With r²SCAN, we obtain for BeHf6N4 [No. 166] a mass per unit volume of 12.70 g/cm³, an E_compound − E_competing phases of 113 meV/atom, a cohesive energy of the solid of 6.93 eV/atom and a N(E_F) of 0.36 per eV per atom.
With r2SCAN+rVV10, we obtain for CuSbS3 [P21/c] a net magnetization of 0.00 μ_B/atom.
Calculations on MgZnSeS [No. 160] with r²SCAN yield a formation energy per atom of -1.24 eV/atom.
Calculations on B6C(10-14) surface [No. 166] with the study of adsorption in HSE06 (starting from r2SCAN's structures) yield an E_ad of O using HSE06 of -1.802 eV.
With r²SCAN, we obtain for Bi2GaO5(10-1) surface [No. 9] (remark: may be polar) an E_surf of 0.71 J m-2.
With HSE, we obtain for Ba3ZnO4 [R-3c] a calculated lowest direct bandgap of 3.52 eV and a calculated band gap including spin-orbit coupling of 3.45 eV.
Calculations on Cu2GeTeSe2 [Imm2] with HSE yield a calculated band gap E_g of 0.47 eV.
Calculations on triclinic potassium gadolinium molybdate with r2SCAN+U (remark: the magnetic order is undecided) yield a maximum on-site magnetic moment of 6.87 μ_B, a μ_0M_s of 0.00 T and a lowest energy among non-FM spin configurations, referenced to FM of 0.0 meV per magnetic atom.
Calculations on AgHg2InSe4(101) surface [No. 121] with r2SCAN+rVV10 (remark: perhaps lowered by a distortion) yield an E_surf of 0.35 J m-2.
With RPA on RPBE's orbitals, for r2SCAN+rVV10's lowest face, we obtain for ilmenite cadmium titanate a surface energy in the random phase approximation of 0.88 J m-2.
With r2SCAN+rVV10, we obtain for Mg2Sn2As3P(11-1) surface [No. 5] an E_surf of 0.80 J m-2.
Calculations on spinel ZnGa2O4 [Fd-3m] with r2SCANh yield a calculated lowest direct bandgap of 4.41 eV, a mass per unit volume of 6.24 g/cm³ and an E_compound − E_competing phases of -55 meV/atom. When it is measured, the density is 6.17 g/cm³ (spinel, single crystal).
Calculations on AgAsO3 [No. 2] with r²SCAN yield a formation energy per atom of -0.93 eV/atom.
With the study of adsorption in HSE06 (starting from r2SCAN's structures), we obtain for the (11-20) surface of GaAlSb2 [R3m] (remark: at this coverage) an E_ad of H using HSE06 of 0.47 eV.
Calculations on YAuTe2(10-1) surface [No. 8] with r²SCAN (remark: may be polar) yield an E_surf of 0.38 J m-2.
Calculations on SrIr2Ge2(105) surface [No. 139] with DFT-LDA yield an E_surf of 1.36 J m-2.
Calculations on ordered Hf0.5Zr0.5C [No. 129] with r²SCAN yield an atomic volume of 12.8 Å^3/atom.
Calculations on As5Se8 [F-43m] with r²SCAN yield a modulus of rigidity (G) of 6 GPa and a Young's modulus E of 16 GPa.
Calculations on Cu2Ga2Te3Se [C2] with HSE yield a calculated lowest direct bandgap of 1.34 eV and a calculated band gap including spin-orbit coupling of 1.15 eV.
With r²SCAN, we obtain for CaZn7O8 [No. 156] a mass per unit volume of 5.24 g/cm³, an E_compound − E_competing phases of 39 meV/atom and a cohesive energy of the solid of 3.99 eV/atom.
With r²SCAN, we obtain for a neutral N vacancy in Hf4GaN2 [Cmcm] a vacancy-induced change in total magnetic moment of 0.00 μ_B.
Calculations on Er5Rh2O12 [C2/m] with r²SCAN yield a bulk modulus K of 175 GPa.
Calculations on Ba4RuO6(11-20) surface [No. 167] with r²SCAN yield a r2SCAN energy change on adsorption of CH4 without dissociation of -0.17 eV.
With rev-vdW-DF2, we obtain for Ta2Te [No. 129] an atomic volume of 21.6 Å^3/atom.
With r²SCAN, we obtain for ZnAlAsSe [No. 31] an electronic dielectric permittivity ε_el (r2SCAN meta-GGA) of 7.29.
Calculations on SrCu2O4 [No. 88] with r²SCAN yield a formation energy per atom of -1.47 eV/atom.
Calculations on C11b Zr2Pd(103) surface (slab: large) with the study of adsorption in BEEF-vdW (on RPBE's structures) yield a BEEF-vdW ensemble spread of the H* binding energy of 0.07 eV.
With HSE, we obtain for GaMo4Te4Se4 [F-43m] a calculated band gap E_g of 0.81 eV.
With r2SCAN+rVV10, we obtain for PbSc2O2 [No. 139] a calculated band gap E_g of 0.00 eV.
With an optimally tuned hybrid with spin-orbit coupling, we obtain for Ca2CdAs2 [Cmc21] a calculated band gap E_g of 1.66 eV. Experiment gives Ca2CdAs2 (Cmc21) a band gap of 1.0 eV (UV/vis absorption).
With r2SCAN+rVV10, we obtain for pyrite-type PtP2 [Pa-3] a bulk modulus K of 197 GPa.
With r2SCAN+rVV10, we obtain for Sr2CdTeO6 [No. 225] a formation energy per atom of -2.19 eV/atom.